Computed values

Calculations on cubic SrZrO3 (Pm-3m) (at 5 GPa) with B3LYP yield a calculated energy band gap of 5.28 eV.

Calculations on CoMoSi₄ (R-3m) (under 1.5 GPa) with LAK yield an electronic DOS in a window of about ±0.2 eV centered on the Fermi energy of 0.310 states/eV per atom.

Calculations on CuLi₂N (P3m1) (+3% [11-20] uniaxial strain) with GGA-PBEsol yield a lattice parameter a of 3.627 angstrom, a lattice parameter c of 7.493 angstrom, a density of 3.491 g/cm^3, a mean NN distance of 1.969 angstrom, a smallest first-neighbour distance of lithium of 1.887 angstrom and a longest Li–X distance (X = first-shell neighbor) of 2.507 angstrom.

Calculations on Sn₂Ge₃SSe₄ (Cm) ((001)-plane biaxial strain: -0.5%) with r²SCAN (remark: doubtful: the gap is so narrow that the bands may be crossed or inverted) yield a calculated energy band gap of 0.14 eV.

Calculations on NiIr₂Ge₂Si (P3m1) (at the lattice parameters of Co₂NiGe₂Si) with GGA-PBEsol yield a mean NN distance of 2.398 angstrom and a mean bond length between the Ir site and its 14 nearest neighbours of 2.641 angstrom.

With mBJ, we obtain for TiZrSn₂O₆ (Pmm2) a hole eff. mass (directional harmonic avg.) of 0.652 m_e.

With GGA-PBEsol, we obtain for RbN₂ (I4/mmm) a lattice parameter a of 4.283 angstrom, a lattice parameter c of 6.836 angstrom, a density of 3.006 g/cm^3, a mean NN distance of 1.726 angstrom, a smallest first-neighbour distance of nitrogen of 1.174 angstrom and a longest N–X distance (X = first-shell neighbor) of 1.174 angstrom.

With GGA-PBE, we obtain for SiGe₅N₈ (Pm) a smallest first-neighbour distance of nitrogen of 1.747 angstrom and a longest N–X distance (X = first-shell neighbor) of 1.888 angstrom.

With revPBE, we obtain for chalcopyrite magnesium silicon nitride a V/N of 10.9 A^3/atom.

With GGA-PBEsol, we obtain for Ag₄Sc (I4/m) (under 8 GPa) a lattice parameter a of 6.391 angstrom, a lattice parameter c of 3.957 angstrom, a density of 9.790 g/cm^3, a mean NN distance of 2.825 angstrom, a smallest first-neighbour distance of scandium of 2.831 angstrom and a longest Sc–X distance (X = first-shell neighbor) of 2.858 angstrom. In the lab, Ag4Sc (I4/m) at ambient pressure shows a = 6.574, c = 4.069 Å (diffraction).

Calculations on ReMoS₄ (Pm) with LDA yield an electronic DOS in a window of about ±0.2 eV centered on the Fermi energy of 0.428 states/eV per atom.

With r²SCAN, we obtain for Mg₂GeSiO₆ (Cc) a V/N of 11.3 A^3/atom.

Calculations on NaTl-type CdLi (Fd-3m) with GGA-PBE (remark: without LO-TO splitting) yield a highest optical phonon frequency at Γ of 315 cm^-1.

Calculations on VS₂ (vanadium(IV) sulfide) (P4₂/mnm) with AM05 yield an electronic DOS in a window of about ±0.2 eV centered on the Fermi energy of 0.758 states/eV per atom.

Calculations on Zn₃GdAs₃ (Pnma) with PBE+U yield a lattice parameter a of 12.60 angstrom, a lattice constant b of 4.053 angstrom and a lattice parameter c of 11.50 angstrom.

With rev-vdW-DF2, we obtain for Al₄Co₆NbTa (Pmm2) an electronic DOS in a window of about ±0.4 eV centered on the Fermi energy of 0.678 states/eV per atom, a spin polarization around the Fermi energy of 14.85 % and a maximum local spin moment of 0.629 μB.